Simulation summary

Compound & Symmetry & Case & Method & Remark & Highest Γ-point phonon frequency [cm^-1] & experimental value \\
\hline
AgCu2Co & P-6m2 & - & EAM (force field) & without LO-TO splitting & 264 & - \\
ZrVMo2 & P2/m & - & SevenNet-l3i5 (machine-learned potential) & without LO-TO splitting & 265 & - \\
Ta3VN4O4 & Cm & - & PET-OMat-S (machine-learned potential) & without LO-TO splitting & 925 & - \\
alpha-Ga & - & -4.5% biaxial strain in the (001) plane, other dimensions held & DFT-PBEsol & without LO-TO splitting & 274 & unstrained Ga (Cmce): highest zone-centre phonon 246 cm⁻¹ (Raman scattering) \\
CdI2 & - & sheet, +1.5% biaxial strain in its plane & SevenNet-0 (machine-learned potential) & without LO-TO splitting & 113 & - \\
NiCuAl2 & P4/mmm & - & DFT-PBE & without LO-TO splitting & 343 & - \\
W4Mo3 & I4mm & - & MACE-MPA-0 (machine-learned potential) & without LO-TO splitting & 207 & - \\
Al4NP2Sb & P-4m2 & - & PET-OMAD-S (machine-learned potential) & without LO-TO splitting & 490 & - \\
CsCl-type RuSi & Pm-3m & - & DFT (r2SCAN) & without LO-TO splitting & 237 & - \\
InSnTe2 & P4/mmm & +0.5% biaxial strain in the (001) plane & MACE-MPA-0 (machine-learned potential) & without LO-TO splitting & 81 & - \\
Ga2AlNAs2 & I-4m2 & - & PBE+D4 & without LO-TO splitting & 476 & - \\
GeC & P3m1 & -4.5% biaxial strain in the (0001) plane, other dimensions held & DFT (r2SCAN) & without LO-TO splitting & 853 & - \\